A neutral H interstitial in L10 PtFe (P4/mmm) (32-atom cell, Pt-rich) was studied in MACE-MPA-0 (machine-learned potential) (remark: not the ground state), where its formation enthalpy equals 0.26 eV.

Co₁₀AgPd₃ (Pm, #6) was studied in MACE-MPA-0 (machine-learned potential), where its bulk elastic modulus equals 175 GPa.

Phosphorus on a lattice site in a sheet of carbon (substitution level 1/32) was studied in GGA-PBEsol, where its cell parameter a equals 2.474 Å, its z_max − z_min of the atomic positions equals 1.270 Å, its average bond length at the dopant site (3 nearest neighbors) equals 1.756 Å and its change in the in-plane area per atom equals 1.042 %.

NbMoB₄ (P6/mmm, #191) was studied in GGA-PBEsol, where its E_f equals -0.57 eV atom⁻¹.

Within GGA-PBE, Fe₅PtNi₄ (Pmmm, #47) (remark: without LO-TO splitting) is found to have a top zone-centre optical mode of 271 cm^-1.

indium arsenide (001) (Pa3̄, #205) (film thickness 7.4 Å) was studied in r²SCAN (remark: doubtful: the cells may differ in a second way, such as a distortion that only some of them made, so their differences needn't come from the stated change), where its ionisation energy equals 5.37 eV. Experimentally, InAs (F-43m) has an ionisation energy of 5.42 eV.

MgZnCdO₃ (Cm, #8) was studied in MACE-MPA-0 (machine-learned potential), where its cell volume per atom equals 13.7 Å^3/atom.

ordered InSb₀.₇₅As₀.₂₅ (P4̄3m, #215) was studied in PBEsol+D3(BJ), where its calculated energy separation between the highest filled and lowest empty states equals 0.000 eV.

KYS₂ (R3̄m, #166) was studied in GGA-PBE, where its cell parameter a equals 4.046 Å, its c-axis length equals 22.05 Å, its density equals 3.063 g/cm^3, its mean NN distance equals 2.876 Å and its closest atom–atom distance equals 2.767 Å. Experimentally, it has a = 4.022, c = 21.884 Å (293 K, diffraction).

Within HSE03, ordered In₀.₅Ga₀.₅Sb (P3m1, #156) is found to have a calculated bandgap energy of 0.00 eV. As measured, In0.5Ga0.5Sb (alloy, F-43m) has a band gap of 0.34 eV.

Sn2S2SeTe (Cm) was studied in LDA, where its electronic density of states near the Fermi level (within about 0.4 eV) equals 0.204 states/eV per atom.

Within GGA-PBE, ordered NiGe₀.₅Si₀.₅ (100) (Pmn2₁, #31) (film thickness 5.0 Å) (remark: doubtful: it includes the strain energy of another functional's geometry) is found to have an E_surf of 1.76 J/m².

alpha-scandium (0001) (film thickness 5.1 Å) was studied in GGA-PBEsol, where its electronic density of states near the Fermi level (within about 0.2 eV) equals 2.945 states/eV per atom.

Within GGA-PBE, cubic dicalcium silicide is found to have a calculated bandgap energy of 0.56 eV. When Ca2Si (Pnma) is measured, the band gap is 0.9 eV (298 K).

Within HSEsol, ordered In₀.₂₅Al₀.₇₅N (P3m1, #156) is found to have a calculated minimum direct band gap of 2.559 eV.

ordered In₀.₅Al₀.₅N (P3m1, #156) was studied in GGA-PBEsol, where its calculated bandgap energy equals 0.85 eV. When In0.5Al0.5N (alloy, wurtzite, P63mc) is measured, the optical gap is 2.56 eV (film, sputtered on sapphire, degenerate n-type 10^20-10^21 cm-3, Burstein-Moss shifted).

zinc-blende SnC (F-43m) was studied in GGA-PBEsol, where its cell volume per atom equals 15.9 Å^3/atom.

ordered Mg₀.₅Hg₀.₅Te (112̄0) (R3m, #160) (film thickness 6.9 Å) was studied in revTPSS, where its ionisation energy equals 5.30 eV.

A tin atom occupying an indium lattice site (next to 6 Sb) in indium antimonide (Cmcm, #63) (substitution level 1/12) was studied in GGA-PBE, where its electronic density of states near the Fermi level (within about 0.4 eV) equals 0.417 states/eV per atom.

TiGeSi (100) (Fdd2, #43) (film thickness 6.2 Å) was studied in GGA-PBE, where its mean NN distance equals 2.529 Å, its slab thickness d between the centres of the outermost atoms equals 5.237 Å and its closest atom–atom distance equals 2.483 Å.

A tellurium atom occupying an arsenic lattice site in gallium arsenide (I4̄m2, #119) (-3% biaxial strain in the (001) plane, 1/16 doping) was studied in GGA-PBEsol, where its cell parameter a equals 3.883 Å, its c-axis length equals 5.975 Å, its average bond length at the dopant site (4 nearest neighbors) equals 2.661 Å and its lattice volume change on a per-atom basis equals 1.726 %.

Within GGA-PBEsol, β-diantimony tetroxide (001) (C2/c, #15) (film thickness 6.5 Å) is found to have a slab thickness d between the centres of the outermost atoms of 5.585 Å.

fcc magnesium (001) (film thickness 20.3 Å) was studied in GGA-PBEsol, where its calculated bandgap energy equals 0.00 eV. Experimentally, bulk Mg (P63/mmc) has a band gap of 0 eV (a metal, no gap).

Within GGA-PBE, Cd₂Hg₂ZnTe₅ (R3m, #160) is found to have a cell parameter a of 4.636 Å, a c-axis length of 56.82 Å, a density of 6.262 g/cm^3, a mean NN distance of 2.815 Å and a closest atom–atom distance of 2.680 Å.

SrPbHfTiO₆ (I4̄, #82) was studied in GGA-PBEsol (remark: doubtful), where its harmonic average of the effective mass of holes over crystal directions equals 1.167 m0.

Within MACE-MPA-0 (machine-learned potential), the (010) surface of WCrGe2Si2 (Amm2) (6.9 Å film) is found to have an E_surf of 1.39 J/m².

O substituting for N (site 1 of 2) in orthorhombic MgSiN2 (Pna21) (1 in 16) was studied in GGA-PBEsol (remark: doubtful: it includes the strain energy of another functional's geometry), where its energy of substitution equals 0.37 eV.

A neutral Hf vacancy in Hf2ZrTiO8 (P-42m) (24-atom cell) was studied in GGA-PBEsol (remark: doubtful), where its total spin magnetic moment of the cell equals 0.029 μ_B and its highest spin magnetic moment among all atomic sites equals 0.004 μ_B.

Within WC, HfTi₂C₃ (Immm, #71) (remark: doubtful: it includes the strain energy of another functional's geometry) is found to have an E_f of -0.97 eV atom⁻¹.

Within GGA-PBEsol, TeSe₇ (Pm3̄m, #221) (remark: doubtful: the cell and its end members may not have kept one structure) is found to have an alloy formation energy referenced to the Pm3̄m phases of tellurium and selenium of 7.624 meV per atom.

Within LDA, a sheet of MnPSe3 (C2/m) (2 layers) is found to have an electronic density of states near the Fermi level (within about 0.2 eV) of 0.365 states/eV per atom, an electron spin polarization in an energy window around EF of 43.31 % and a highest spin magnetic moment among all atomic sites of 4.440 μ_B.

The (11-20) surface of Lu2Pt2BiSb (R3m) (9.2 Å film) was studied in GGA-PBEsol (remark: doubtful), where its electronic density of states near the Fermi level (within about 0.2 eV) equals 0.130 states/eV per atom.